With DFT-PBEsol, we obtain for LiGaS2 [Pna21] an average volume per atom of 20.2 Å³ per atom. In experiments on it, the volume is 20.01 Å³/atom (diffraction).
With DFT-PBE, we obtain for InAuSTe [R3m] (at a pressure of 4.5 GPa) a dilatation ΔV/V of -9.588 %.